DFT results

CuInSn2P4 [I-4] | HSE06+D3(BJ) | computed band gap: 1.06 eV
ScYAl2O6 [R3] | HSE | computed band gap: 6.69 eV
In3P2Sb [C2221] | mBJ | computed band gap: 1.00 eV
ScGa3B3 [R3m] | DFT-LDA | computed band gap: 0.00 eV
Ta3VS10 [P4mm], at 4 GPa | GGA-PBE | computed band gap: 0.00 eV
MgZn2O3 [Cmc21], -1.6% axial strain in the [010] direction | HSE06@PBE | computed band gap: 3.11 eV [measured: MgZn2O3 (alloy, P63mc): band gap 3.99 eV (film, optical transmission)]
Na5Cl3I2 [C2/m], +1% equibiaxial strain in (001), other strain components zero | HSE06@PBE | computed band gap: 4.35 eV
SnVMoSe6 [P3m1] | DFT-LDA | computed band gap: 0.00 eV
SnTe, ultrathin sheet | HSE06@PBE | computed band gap: 0.90 eV
Ag2Nb2O3Se3 [R3], at 16 GPa | GGA-PBEsol | computed band gap: 0.00 eV
2H-Si | GW (G0W0 from PBE) | computed band gap: 0.94 eV [measured: band gap 1.2 eV (4-layer polytype, optical transmission)]
Ba2ZrPbO6 [I4/m] | LDA (VWN) | computed band gap: 2.15 eV
Ga2PCl [P-6m2] | DFT-LDA | computed band gap: 0.76 eV
Li2ZnSnS4 [I-4] | HSE06@PBE | computed band gap: 3.15 eV [measured: Li2ZnSnS4 (phase not stated): band gap 2.87 eV]
MgSiO3 [R32], +2.4% uniaxial strain along [1-100], other dimensions held | HSE06@PBE | computed band gap: 6.45 eV [measured: unstrained MgSiO3 (enstatite, Pbca): band gap 8.8 eV (300 K, normal-incidence specular reflectance)]
HfVMnOs [F-43m] | r²SCAN | computed band gap: 0.00 eV